Computed values

r²SCAN (on a learned potential's structures, which DFT didn't relax again where its forces were small, with any size correction from that potential's own relaxations) gives Ca3Zr2Ta2N8 (space group C2/m, #12) (ion: Cu, by: interstitial, directions: 1) a Cu interstitial migration barrier of 5.70 eV.
r²SCAN+rVV10 predicts that vacancy-ordered double perovskite K2TiCl6 has a theoretical band gap Eg of 2.34 eV.
r²SCAN+rVV10 gives the (01-11) surface of α-quartz SiO2 (space group P3221) an E_surf of 1.37 J m-2. Experiment gives SiO2 (quartz, P3121) a mean surface energy of 0.78 J/m² (powder).
GGA-PBEsol gives F/H co-terminated diamond (111) (66.7% F, 33.3% H, ε = −1%) (remark: counted from the hydrogen-terminated face) a change in surface stress (Δf) of -1.16 N/m.
Quantum ESPRESSO (PBE, charged gate) gives CN|Ge2|F with 15×10¹² electrons per cm² a Stark shift of the band gap of -26 meV.
r²SCAN gives Pr4Zn2P2O5 (space group Cmce, #64) a decomposition energy ΔEd (compound minus competing phases) of 37 meV/atom.
GGA-PBE predicts that W Σ5(210) with B and N has an interfacial energy of the grain boundary of -2.94 J m-2, a work of separation (WoS) of 5.30 J m-2, a segregation energy E_seg of the most weakly bound solute atom of -3.37 eV and a GB expansion δz of 0.656 angstrom.
r²SCAN gives TmNi4In (space group F-43m, #216) an E_form of -0.41 eV atom⁻¹.
r²SCAN+rVV10 gives Sr3Ga2O5I2 (space group I4/mmm, #139) a net spin moment of 0.00 μB per atom.
r²SCAN gives ZrF4 (space group P21/c) a mean atomic volume of 12.0 Å^3/atom. As measured, ZrF4 (P42/m) has a volume of 12.04 Å³/atom (293 K, diffraction).
HSE06, with the vacuum from r²SCAN+rVV10 gives the (112) face of Na2CdBr2F2 (space group I4/mmm, #139) a HSE06 ionization potential of 7.64 eV and an E_vac − EC (HSE06) of 3.27 eV.
r²SCAN+rVV10 predicts that half-Heusler LuPtBi has an E_form of -1.09 eV atom⁻¹.
Our DFT code (PBE) gives Al3Li with 3% Ni for Al a glide-plane antiphase boundary energy γ_APB of 121 mJ/m², an APB energy on the cross-slip plane of 58 mJ/m² and a relative lattice constant change Δa/a due to the solute of -0.783 %.
r²SCAN+rVV10 gives the (001) face of Pt11Bi (space group C2/m, #12) (alternate slab termination) an E_surf of 1.29 J m-2.
r²SCAN predicts that Na3TaI2F6 (space group P-3, #147) has a mean atomic volume of 21.5 Å^3/atom.
r²SCAN gives Mg3AlP3 (space group P21/c) an E_form of -0.77 eV atom⁻¹.